r2SCAN+rVV10 gives ordered RuSe1.5S0.5 in P21 a bulk modulus of 162 GPa. DFT-r2SCAN predicts that NaZnF3 (sodium trifluorozincate) in Pnma has a bulk modulus of 79 GPa. When NaZnF3 (Pnma) is measured, the bulk modulus is 64.98 GPa (powder, synchrotron X-ray diffraction in a diamond anvil cell). DFT-r2SCAN predicts that GdIr3BeB in P63/mmc has a bulk modulus of 232 GPa. DFT-r2SCAN predicts that Pd2Sb in Pnma has a bulk modulus of 126 GPa. r2SCAN+rVV10 gives AgHgI3 in Cc (no spin) a bulk modulus of 13 GPa. DFT-r2SCAN predicts that MgAl3 in Pm-3m (no spin) has a bulk modulus of 75 GPa. DFT-r2SCAN gives MnAuSn in F-43m a bulk modulus of 91 GPa. DFT-r2SCAN predicts that L10 iron platinum in P4/mmm has a bulk modulus of 218 GPa. In experiments on FePt (L1_0 tetragonal, P4/mmm), the bulk modulus is 231 GPa (300 K, high-pressure synchrotron powder XRD). r2SCAN+rVV10 gives Cs2InIO6 in R-3m a bulk modulus of 90 GPa. DFT-r2SCAN gives Zr2MoB2 in P4/mbm a bulk modulus of 198 GPa. DFT-r2SCAN gives Li3Mg2Ti2B2 in P-6m2 a bulk modulus of 49 GPa. DFT-r2SCAN predicts that Tm6FeBi2 in P-62m has a bulk modulus of 62 GPa. r2SCAN+U gives BaLaMn2O6 in Fm-3m a bulk modulus of 177 GPa. DFT-r2SCAN gives BaSr2IrO5 in Immm a bulk modulus of 124 GPa. DFT-r2SCAN predicts that Ca2AsCl in R-3m has a bulk modulus of 36 GPa. DFT-PBE gives HoIr in Pm-3m a bulk modulus of 136 GPa. DFT-r2SCAN predicts that Mg2BN2H in C2/m has a bulk modulus of 44 GPa. DFT-r2SCAN predicts that α-lithium metagallate has a bulk modulus of 141 GPa. r2SCAN+rVV10 gives Si4BiAs5 in Cm a bulk modulus of 26 GPa. r2SCAN+rVV10 gives B2 thallium monobromide a bulk modulus of 28 GPa. Experiment gives TlBr (Pm-3m) a bulk modulus of 22.5 GPa (single crystal, 293 K, from single-crystal elastic constants). DFT-r2SCAN gives BaZnGa in P63/mmc (non-spin-polarized) a bulk modulus of 37 GPa. DFT-r2SCAN gives In2Bi in P63/mmc a bulk modulus of 41 GPa. DFT-r2SCAN predicts that Zr2AsPSe2 in P-4m2 has a bulk modulus of 104 GPa. DFT-r2SCAN predicts that RhAgCd2H2 in P4/mmm has a bulk modulus of 109 GPa. r2SCAN+rVV10 gives Mg2TiO3(TeO3) in P-3 a bulk modulus of 59 GPa. DFT-r2SCAN gives Zr2V3Os in P63/mmc a bulk modulus of 183 GPa. DFT-r2SCAN gives IrNb3S6 in P6322 a bulk modulus of 116 GPa. DFT-r2SCAN predicts that LaNiIn4 in Cmcm has a bulk modulus of 72 GPa. DFT-r2SCAN gives ThRhSn in P-62m a bulk modulus of 129 GPa. r2SCAN+U gives AlVF6 in R-3 a bulk modulus of 36 GPa. DFT-r2SCAN predicts that epsilon-titanium(II) oxide has a bulk modulus of 234 GPa. DFT-r2SCAN predicts that NaZn4Sb3 in P-6m2 has a bulk modulus of 36 GPa.